Calculated properties

crystal; symmetry; system; expt.; method; remark; result
CdSb2; P-3m1; (0001) surface, 5.5 Å film; -; r²SCAN; -; "avg. NN distance rNN 2.813 Å; slab thickness d between the centres of the outermost atoms 2.849 Å; minimum atomic pair distance r_min 2.813 Å"
Mn2Fe5Al (100) surface; I4/mmm; 7.7 Å slab; -; PBEsol; -; "avg. NN distance rNN 2.356 Å; slab thickness d between the centres of the outermost atoms 6.222 Å; minimum atomic pair distance r_min 2.299 Å"
SrPt3Si2; P6/mmm; indium on the silicon site (In_Si), 1 of 12 replaced; -; HSE12; -; electronic DOS in a window of about ±0.4 eV centered on the Fermi energy 0.362 states/eV per atom
Ga5N3S3; Pmm2; -; -; MS2; doubtful: it includes the strain energy of another functional's geometry; E_form -0.5 eV/atom
CsAuClF2 (100) surface; C2/m; 9.4 Å slab; -; WC; -; ionization potential 5.7 eV
Zr2Ni7; C2/m; -; formation enthalpy -365.4 kJ/mol (298 K, direct synthesis calorimetry); LDA; doubtful: it includes the strain energy of another functional's geometry; E_form -0.5 eV/atom
Ca2Hf3O8; C2/m; (110) surface, 5.5 Å film; -; HSE06; -; ionization potential 6.9 eV
Rb2MoO2S2 (001) surface; C2/c; 4.2 Å slab; -; sX-LDA; -; conduction band minimum below the vacuum level 2.9 eV
PuNiC2 (010) surface; Amm2; 9.0 Å slab; -; rVV10; doubtful: it includes the strain energy of another functional's geometry; specific surface energy 2.1 J m⁻²
Rh2MoO6; P42/mnm; -; -; r²SCAN; -; E_form -1.4 eV/atom
Y4SiAsS2; P2/m; indium on the silicon site (In_Si), 1 of 4 replaced; -; LDA; doubtful: it includes the strain energy of another functional's geometry; substitutional energy 1.5 eV
HfTiCu3; P4/nmm; zirconium on the hafnium site (Zr_Hf), 1 of 8 replaced; -; PBEsol; -; substitutional energy 0.0 eV